Simulation summary

compound, symmetry, case, method, remark, result, lab value
trigonal V2FeBaAgNaO8, "P3m1, no. 156", -, TASK, "doubtful: a missing or small moment may come from starting with too little spin, or none", theoretical min. direct gap 1.571 eV, -
α-lead dioxide, "Pbcn, no. 60", uniaxial strain ε = -1.6% along [100], HSE12, -, theoretical band gap 0.46 eV, "unstrained PbO2 (β, P42/mnm): optical gap 1.7 eV"
tetragonal Sn8TlAlZn6Ba4, "I-42m, no. 121", -, PET-OMat-S (machine-learned potential), -, polycrystalline shear modulus in the Voigt-Reuss-Hill approximation 17.37 GPa; Hill-averaged Young's modulus 45.57 GPa; elastic tensor component C11 62.93 GPa; elastic tensor component C12 26.65 GPa; elastic tensor component C13 30.56 GPa; elastic tensor component C33 62.00 GPa, -
rhombohedral Ga3Al2P4As, "R3m, no. 160", -, PBEsol, -, CBM effective mass 0.35 m0, -
orthorhombic ZnP2 (zinc diphosphide), "Pna21, no. 33", -, HSE06, doubtful, mh* (harmonic average over directions) 0.594 m0, "ZnP2 (P21/c): hole mass 4.27 m_e (along a, exciton reflectivity and transmission spectra)"
tetragonal Ga5Mn2, "P4/mbm, no. 127", "biaxial ε∥ = +1.2%, (110) plane", PBEsol, -, volume per atom 14.4 Å³ per atom, "unstrained Ga5Mn2 (P4/mbm): volume 15.19 Å³/atom (293 K, diffraction)"
rhombohedral As10Te3, "R-3m, no. 166", at 1.5 GPa, rev-vdW-DF2, -, volume per atom 23.3 Å³ per atom, -
ZrCuSi, P63/mmc, -, HSE12s, -, volume per atom 15.7 Å³ per atom, -
monoclinic Al2CuS3I, "Cm, no. 8", uniaxial strain ε = +3% along [100], HSE06, -, volume per atom 23.1 Å³ per atom, -
CO2, Pnma, at 3 GPa, rVV10, without LO-TO splitting, top zone-centre optical mode 2335 cm-1, "CO2 (alpha-CO2 (cubic), Pa-3): highest zone-centre phonon 2344 cm⁻¹ (film, 65 K, infrared transmission spectroscopy)"
Ti2AuAg, I4/mmm, -, r2SCAN, -, calculated density 9.955 g/cc; mean nearest-neighbour distance 2.854 Å; lattice parameter a 4.037 Å; lattice constant c 8.201 Å; minimum distance from Au to any other atom 2.854 Å, -
Al2PSb, I-42d, "-2.4% uniaxial strain along [100], other dimensions held", HSE06, -, theoretical band gap 1.75 eV, -
monoclinic WMoSrS6, "C2/m, no. 12", -, r2SCAN, doubtful, mh* (harmonic average over directions) 0.723 m0, -
hexagonal TiSrB4, "P6/mmm, no. 191", -, MACE-MPA-0 (machine-learned potential), without LO-TO splitting, top zone-centre optical mode 666 cm-1, -
cubic NiCr3, "Pm-3n, no. 223", -, r²SCAN+rVV10, -, 589 nm reflectivity 70.98 %; refractive index n (λ = 589 nm) 3.573; absorption index k at 589 nm 5.324; refractive index n (λ = 193 nm) 0.817; absorption index k at 193 nm 2.478, -
trigonal RhMgF6, "P-3, no. 147", -, r2SCAN, -, net spin moment 0.12 μB/atom, -
K2AcBiS4, P2/m, -, HSE06, -, theoretical min. direct gap 2.879 eV, -
rhombohedral Al2In2ScN5, "R3m, no. 160", "R3m ordering, 20% unlike pairs", r2SCAN, -, lattice parameter a 3.332 Å; lattice constant c 41.46 Å; calculated density 4.980 g/cc; mean nearest-neighbour distance 2.001 Å, -
NiPdSn8, C222, -, PBEsol, -, density of states within about 0.2 eV of the Fermi energy 0.348 states/eV per atom, -
tetragonal Fe3Ta2Zr, "P4/mmm, no. 123", ferromagnetic, PBEsol, -, volume per atom 14.4 Å³ per atom, -
monoclinic NbBiCa2O6, "C2/m, no. 12", uniaxial strain ε = -3% along [010], HSE06, doubtful, CBM effective mass 0.48 m0, -
trigonal In3Cu4Ni4Co, "P3m1, no. 156", at 3 GPa, PBEsol, -, lattice parameter a 4.144 Å; lattice constant c 10.34 Å; calculated density 9.638 g/cc; mean nearest-neighbour distance 2.469 Å; average of the 14 shortest interatomic distances from the Co site 2.679 Å, -
orthorhombic AgH2OCl, "Pmma, no. 51", -, r2SCAN, -, volume per atom 13.8 Å³ per atom, -
MgHg2Zn2Te5, C2, -, M06-HF, -, theoretical band gap 5.79 eV, -